Within HSE06 hybrid DFT, rhombohedral In<sub>2</sub>Al<sub>3</sub>P<sub>4</sub>Sb [R3m] (-1% biaxial strain parallel to (11-20)) (remark: without LO-TO splitting) is found to have a highest phonon wavenumber at q = 0 (without LO–TO splitting) of 459 cm^-1.
beta-gallium monoselenide [P6<sub>3</sub>/mmc] (+1% biaxial strain parallel to (10-10)) was studied in r2SCAN+D3(BJ) (remark: without LO-TO splitting), where its highest phonon wavenumber at q = 0 (without LO–TO splitting) equals 308 cm^-1. Experimentally, unstrained GaSe (hexagonal layered (beta), P63/mmc) has a highest zone-centre phonon of 306.4 cm⁻¹ (single crystal, Raman scattering).
Within r2SCAN meta-GGA, cubic intermetallic ZrCu<sub>2</sub>Ga [Fm-3m] (uniaxially strained by -1.5% along [111]) (remark: without LO-TO splitting) is found to have a highest phonon wavenumber at q = 0 (without LO–TO splitting) of 219 cm^-1.
Within PET-OMAD-S (machine-learned potential), orthorhombic intermetallic AgCuAl<sub>2</sub> [Pmmm] (remark: without LO-TO splitting) is found to have a highest phonon wavenumber at q = 0 (without LO–TO splitting) of 254 cm^-1.
trigonal GeSSe [P-3m1] (same cell size and shape as HfSSe) was studied in r2SCAN+rVV10 (remark: without LO-TO splitting), where its highest phonon wavenumber at q = 0 (without LO–TO splitting) equals 337 cm^-1.
Within GGA-PBEsol, CoPt8 [I4/mmm] (remark: without LO-TO splitting) is found to have a highest phonon wavenumber at q = 0 (without LO–TO splitting) of 186 cm^-1.
TiRh7 [Fm-3m] was studied in vdW-DF3-opt1 (remark: without LO-TO splitting), where its highest phonon wavenumber at q = 0 (without LO–TO splitting) equals 265 cm^-1.
Within HSE06 hybrid DFT, Ni3C [R-3c] (-1.2% biaxial strain in the (0001) plane) (remark: without LO-TO splitting) is found to have a highest phonon wavenumber at q = 0 (without LO–TO splitting) of 703 cm^-1.
W2NiAl3 [R-3m] (on the lattice of Ta2NiAl3) was studied in GGA-PBEsol (remark: without LO-TO splitting), where its highest phonon wavenumber at q = 0 (without LO–TO splitting) equals 558 cm^-1.
tetragonal Ca<sub>5</sub>OSe<sub>4</sub> [I-4m2] was studied in GGA-PBEsol (remark: without LO-TO splitting), where its highest phonon wavenumber at q = 0 (without LO–TO splitting) equals 315 cm^-1.
Within SevenNet-l3i5 (machine-learned potential), tetragonal intermetallic Nb<sub>2</sub>CuSn [P4/mmm] (remark: without LO-TO splitting) is found to have a highest phonon wavenumber at q = 0 (without LO–TO splitting) of 223 cm^-1.
tetragonal cesium rubidium selenide (Cs<sub>3</sub>RbSe<sub>2</sub>) [P-4m2] was studied in r2SCAN meta-GGA (remark: without LO-TO splitting), where its highest phonon wavenumber at q = 0 (without LO–TO splitting) equals 106 cm^-1.